Calculated properties

Formula, Space group, Case, Theory, Remark, Result, observed
Pb₄Mg₄S₇Se, Cm, +0.5% biaxial strain in the (100) plane, CHGNet 0.3.0 (machine-learned potential), doubtful: it relaxed to a cell whose proportions differ from the given one's by over 8%, average volume per atom 28.0 Å^3/atom, -
K₂Na₃Ag₃Se₄, Cm, -, DFT-r2SCAN, doubtful: it includes the strain energy of another functional's geometry, formation enthalpy -0.86 eV per atom, -
Ni₈CO, P4/mmm, spins ferromagnetic, DFT-r2SCAN, doubtful, formation enthalpy 0.05 eV per atom, -
YScInN₃, Imm2, +5.4% shear strain between [001] and [100], DFT-PBEsol, -, wavenumber of the lowest-lying optical phonon at the Brillouin zone centre (negative if imaginary) 110.1 cm-1; average ε∞ 9.462; long-wavelength index of refraction (isotropic average) 3.076, -
In₄Al₂N₃Sb₃, P3m1, -, DFT-PBE, -, DOS within ~0.4 eV of EF 0.202 states/eV per atom, -
TaNb₇N₈, Pmm2, +1.5% uniaxial strain along [010], DFT-r2SCAN, -, unit-cell parameter a 2.960 Å; b lattice parameter 5.675 Å; lattice constant c 10.24 Å; D_calc 9.103 g/cm3; avg. NN distance rNN 2.216 Å; smallest first-neighbour distance of tantalum 2.204 Å, -
In5BN6, P31m, -, r²SCAN+D3(BJ)-ATM, -, formation enthalpy -0.16 eV per atom, -
zincblende aluminum arsenide, -, -0.8% biaxial strain in the (110) plane, CHGNet 0.3.0 (machine-learned potential), -, strain energy 0.431 meV atom⁻¹; mean biaxial stress (tension positive) -0.502 GPa, -
InLi₃S₂, Cmme, -, revPBE+D3(BJ), without LO-TO splitting, highest phonon wavenumber at q = 0 (without LO–TO splitting) 589 cm-1, -
zincblende cadmium telluride, F4̄3m, +2% biaxial strain in the (111) plane, bond-order (force field), -, strain energy 5.782 meV atom⁻¹; mean biaxial stress (tension positive) 1.339 GPa, -
CeAuSn, P63mc, -1% uniaxial strain along [0001], PET-OMat-S (machine-learned potential), -, average volume per atom 25.5 Å^3/atom, unstrained CeAuSn (P63mc): volume = 24.89 Å³/atom (diffraction)
In2AsSb, P-4m2, +1% biaxial strain in the (001) plane, DFT-PBEsol, -, strain component in the direction normal to (001) -1.251 %, -
W3MoSe8, Pmm2, at 3 GPa, PBE+D3(BJ), -, longest Se bond length in the first coordination shell 2.525 Å; relative change in volume ΔV/V0 -4.700 %, -
Fe₃Ge, Fm3̄m, -, DFT-PBEsol, -, average volume per atom 11.3 Å^3/atom, Fe3Ge (P63/mmc): volume = 12.21 Å³/atom (diffraction)
Sn₂AsF, Pmn2₁, at 1.5 GPa, DFT (LDA), -, average volume per atom 22.3 Å^3/atom, -
PtCoSi₄, R3̄m, -, DFT-PBE, doubtful: it includes the strain energy of another functional's geometry, formation enthalpy -0.45 eV per atom, -
cubic scandium nitride, -, -, DFT-PBE, -, average volume per atom 11.5 Å^3/atom, volume = 11.46 Å³/atom (diffraction)
InGa₃Al₂N₆, R3, -, PET-OMAD-S (machine-learned potential), -, elastic stiffness c44 79.83 GPa; isotropic Poisson ratio (VRH) 0.270; HV (empirical estimate) 14.32 GPa; longitudinal sound speed in the polycrystalline material 7.415 km/s; transverse elastic wave velocity in the polycrystal 4.162 km/s; θD from the mean sound velocity 607.8 K, -
PdAuAgBi, R3̄m, at 5 GPa, DFT-PBE, -, unit-cell parameter a 4.738 Å; lattice constant c 23.36 Å; D_calc 13.60 g/cm3; avg. NN distance rNN 2.893 Å; smallest first-neighbour distance of bismuth 2.893 Å; longest Bi bond length in the first coordination shell 2.925 Å, -
La2AgGaSb4, P-4m2, -, LAK, -, average volume per atom 29.1 Å^3/atom, -
MoSeS, C2/m, -2% biaxial strain in the (100) plane, r²SCAN+D3(BJ), -, unit-cell parameter a 26.23 Å; b lattice parameter 3.170 Å; lattice constant c 5.479 Å; D_calc 6.147 g/cm3; avg. NN distance rNN 2.426 Å; smallest first-neighbour distance of molybdenum 2.381 Å, -
Sr₂HfTiO₆, Amm2, -, DFT-r2SCAN, doubtful: it includes the strain energy of another functional's geometry, formation enthalpy -3.59 eV per atom, -
HgTiO₂Cl₂, Pmm2, -, PBE+D3(BJ), -, average volume per atom 18.5 Å^3/atom, -
Ba₂ZrRuO₆, Fm3̄m, -, DFT-PBE, -, DOS within ~0.2 eV of EF 0.269 states/eV per atom; spin polarisation of the electronic states near the Fermi level -98.09 %; maximum local spin moment 1.392 μ_B, -